cubic lanthanum sesquioxide, W_La center (site 1 of 2), 1 out of 16
functional: mBEEF
remark: doubtful: differences from other cells or methods may come from unequal k-meshes, smearings or other settings
largest local spin magnetic moment μ_spin: 2.177 μB

(11-20)-oriented BaReF6 surface (R-3m, No. 166), 11.2 Å thick
functional: HSE
largest local spin magnetic moment μ_spin: 1.794 μB

Eu2H3Br (P-3m1, No. 164)
functional: HSEsol
largest local spin magnetic moment μ_spin: 6.712 μB

CsInVCl6 (P312, No. 149)
functional: r2SCAN+rVV10
remark: not the ground state
largest local spin magnetic moment μ_spin: 2.564 μB

(010)-oriented Na2Cu2CrTe4 surface (C2/m, No. 12), 5.9 Å thick
functional: HSE
largest local spin magnetic moment μ_spin: 3.729 μB

manganous oxide (R-3m, No. 166), ε_biaxial = -3.6%, strain plane (0001)
functional: r²SCAN
largest local spin magnetic moment μ_spin: 4.417 μB
lab value: unstrained MnO (R-3m): ordered moment = 4.61 μB (for Mn, 2 K, neutron powder diffraction)

KNaLiNiO2 (I-4m2, No. 119)
functional: HSE
largest local spin magnetic moment μ_spin: 0.919 μB
ΔH_mix relative to KNa2NiO2 (I4/mmm) and KLi2NiO2 (I4/mmm): 35.17 meV per atom

RbNdO2 (R-3m, No. 166)
functional: HSE
largest local spin magnetic moment μ_spin: 2.824 μB

(100)-oriented NaCoF3 surface (Pnma, No. 62), 8.4 Å thick
functional: r2SCAN+rVV10
remark: not the ground state
largest local spin magnetic moment μ_spin: 2.704 μB

NpSe3 (P21/m), sheet, 1 layer
functional: HSE06+D3(BJ)
largest local spin magnetic moment μ_spin: 3.092 μB

ordered Rb0.5Na0.5MgP (P4mm, No. 99), V_P^0 center (site 1 of 2), calculated in a cell of 24 atoms
functional: r2SCAN+D3(BJ)-ATM
largest local spin magnetic moment μ_spin: 0.038 μB

GdSI, two-dimensional structure
functional: GGA-PBEsol
largest local spin magnetic moment μ_spin: 6.921 μB

potassium chromite (P6_3/mmc, No. 194)
functional: GGA-PBEsol
remark: not the ground state
largest local spin magnetic moment μ_spin: 2.571 μB

(110)-oriented TiCo2Sn surface (P4/mmm, No. 123), 8.7 Å thick
functional: DFT-LDA
remark: doubtful
largest local spin magnetic moment μ_spin: 0.000 μB

NbSe2 (P-6m2), Ti substituting for Nb (site 3 of 3), 1 in 12
functional: HSE06+D3(BJ)
largest local spin magnetic moment μ_spin: 0.721 μB

(110)-oriented Y2V2O7 surface (C2/m, No. 12), 5.3 Å thick
functional: r²SCAN
largest local spin magnetic moment μ_spin: 0.803 μB

La2CoPtO6 (P21/c)
functional: HSE
largest local spin magnetic moment μ_spin: 2.607 μB
lab value: ordered moment = 2.8 μB (monoclinic double perovskite, for Co, 12 K, neutron powder diffraction)

(100)-oriented USbSe surface (P4/nmm, No. 129), 8.2 Å thick
functional: GGA-PBEsol
remark: doubtful: differences from other cells or methods may come from unequal k-meshes, smearings or other settings
largest local spin magnetic moment μ_spin: 2.186 μB

(010)-oriented AgTl2CrCl6 surface (C2/m, No. 12), 6.9 Å thick
functional: HISS
largest local spin magnetic moment μ_spin: 2.849 μB

(100)-oriented SrCuNiF6 surface (C2, No. 5), 5.4 Å thick
functional: HISS
largest local spin magnetic moment μ_spin: 1.773 μB

ZnSnSiO5 (Amm2), neutral Sn vacancy, 48-atom cell
functional: r²SCAN
largest local spin magnetic moment μ_spin: 0.151 μB

HgMnF6 (R-3)
functional: TM
largest local spin magnetic moment μ_spin: 2.686 μB

K2VCl3F (Immm, No. 71)
functional: r²SCAN
remark: not the ground state
largest local spin magnetic moment μ_spin: 2.375 μB

AgMn2AsTe4 (I-42m, No. 121)
functional: AM05
remark: not the ground state
largest local spin magnetic moment μ_spin: 4.472 μB

Cs2NaTiCl6, (110) film, about 11 Å thick, with F for the outermost Cl
functional: GGA-PBEsol
largest local spin magnetic moment μ_spin: 1.071 μB

(010)-oriented Ag2CrGaF8 surface (Cmmm, No. 65), 11.4 Å thick
functional: r²SCAN
largest local spin magnetic moment μ_spin: 2.542 μB

RbKMnF6 (F-43m), (110) surface, 8.8 Å film
functional: GGA-PBEsol
largest local spin magnetic moment μ_spin: 2.485 μB

Cu2ZnSnSe4 (I-42m), Hf substituting for Cu, 1 in 8
functional: r²SCAN
largest local spin magnetic moment μ_spin: 0.139 μB

(10-10)-oriented Sn2NiF6 surface (P-3, No. 147), 10.1 Å thick
functional: r2SCAN+rVV10
largest local spin magnetic moment μ_spin: 1.733 μB

Cs2IrFCl5 (I4mm), (100) surface, 14.2 Å film
functional: HSE
largest local spin magnetic moment μ_spin: 0.590 μB

CrAuSe4 (P2/m, No. 10), Nb_Cr center, 1 out of 4
functional: r²SCAN
largest local spin magnetic moment μ_spin: 3.014 μB

(101)-oriented NdZnAsO surface (P4/nmm, No. 129), 3.6 Å thick
functional: HISS
largest local spin magnetic moment μ_spin: 2.845 μB